According to DFT (LDA), lead zirconium oxide (#99) (remark: doubtful: it includes the strain energy of another functional's geometry) has an energy relative to the Pm-3m structure of -25.71 meV/atom.

According to MACE-MPA-0 (machine-learned potential), Mg2MnLa (#123) has a formation energy of 0.14 eV/atom.

At the DFT-PBEsol level, Sn5C4Ge (#160) shows a lattice constant a of 3.522 Å, a lattice constant c of 50.56 Å, a density of 6.548 g/cm³, a mean distance to the nearest neighbour of 2.233 Å, a shortest distance from Ge to its first shell of neighbours of 2.770 Å and a longest distance from Ge to its first shell of neighbours of 3.087 Å.

According to DFT-PBE, a free-standing 2D crystal of vanadium disulfide has a magnetic moment of 0.32 μB/atom.

At the DFT-PBE level, δ-MoN (P63mc) (-1% biaxial strain in the (0001) plane) shows a volume of 10.0 Å³/atom. Measurements on unstrained MoN (P63mc) find a volume of 10.01 Å³/atom (diffraction).

At the r²SCAN+D3(BJ) level, In3PAsSb (Imm2) shows a bulk modulus of 58 GPa.

At the DFT-PBE level, ZnO (F-43m) (-1% biaxial strain in the (111) plane) shows a volume of 12.2 Å³/atom. When unstrained ZnO (P63mc) is measured, the volume is 11.80 Å³/atom (diffraction).

At the PBE+SOC level, a free-standing 2D crystal of MoWSe4 (-0.5% biaxial strain in its plane) shows a hole mass (harmonic mean over directions) of 0.489 m_e.